Q: What does DFT-r2SCAN give for BaCoIn3 in Pm-3m?
A: The V/N is 25.5 Å^3/atom.

Task: estimate the rVV10 result for stibnite Sb2S3 in Pnma (remark: without LO-TO splitting).
Answer: top zone-centre optical mode 313 cm-1

Task: estimate the optPBE-vdW result for trigonal Si5C in P3m1 (under biaxial strain of -0.8% in the (0001) plane).
Answer: DOS near E_F (about ±0.2 eV) 0.080 states/eV per atom, total energy per atom referenced to zero strain 1.535 meV atom⁻¹ and average of the two in-plane principal stresses (tension taken as positive) -1.688 GPa

Task: estimate the DFT-r2SCAN result for trigonal BaRhAsO6 in P312.
Answer: magnetic moment 0.22 Bohr magnetons per atom

Task: estimate the optB86b-vdW result for tetragonal CaInN in P4/nmm (same cell size and shape as SrInN).
Answer: DOS near E_F (about ±0.2 eV) 0.150 states/eV per atom

Q: What does HSE06+BSE give for Na2Hf2O5 in C2/m (-0.75% uniaxial strain along [100])?
A: The electron–hole binding energy of the lowest direct excitonic state is 0.691 eV, the optical gap (lowest bright exciton) is 4.337 eV and the refractive index at 589 nm including excitonic effects is 1.836.

Task: estimate the TASK result for rhombohedral ScNaTe2 in R3m.
Answer: CBM effective mass 0.89 m0

When SnO2 (P42/mnm) is measured, the volume is 11.91 Å³/atom (diffraction).
Q: What does HSEsol give for rutile SnO2?
A: The V/N is 11.8 Å^3/atom.

Q: What does SevenNet-l3i5 (machine-learned potential) give for rhombohedral Li3LuBr6 in R3?
A: The lowest optical phonon frequency at Γ (imaginary shown as negative) is 52.30 cm-1.

Q: What does DD-r2SCANH give for Sc4SnO8 in C2/m?
A: The calculated lowest direct bandgap is 6.954 eV.

Task: estimate the SevenNet-l3i5 (machine-learned potential) result for tetragonal LuRu2Ga2B in P4/mmm (remark: without LO-TO splitting).
Answer: top zone-centre optical mode 410 cm-1

Task: estimate the DFT-r2SCAN result for TaVMoRh in F-43m.
Answer: DOS near E_F (about ±0.2 eV) 1.114 states/eV per atom, avg. Fermi velocity v_F 2.703 10⁵ m/s, ħω_p (directional average) 4.309 eV and direction-averaged ρλ 8.913 10⁻¹⁶ Ω m²

Task: estimate the DFT-PBEsol result for monoclinic Sc4Pd3PtZn2 in Cm.
Answer: calculated E_gap 0.00 eV

Task: estimate the DFT-r2SCAN result for half-Heusler ScPtSb.
Answer: polycrystalline longitudinal elastic wave velocity v_l 4.681 km s⁻¹, isotropic aggregate V_S 2.542 km s⁻¹ and Debye temperature derived from elastic moduli 304.1 K

Task: estimate the DFT-r2SCAN result for orthorhombic CrFePt2Pd2Cu2 in C222 (remark: not the ground state).
Answer: mass density 12.63 g cm⁻³, mean nearest-neighbour distance 2.648 Å, lattice parameter along the a axis 5.593 Å, cell length b 7.075 Å, length of lattice vector c 5.566 Å and average nearest-neighbor distance around Fe (CN = 12) 2.695 Å

Task: estimate the DD-r2SCANH result for tetragonal CdZn2S2Se in I-4m2 (same cell size and shape as MgZn2S2Se).
Answer: calculated lowest direct bandgap 2.911 eV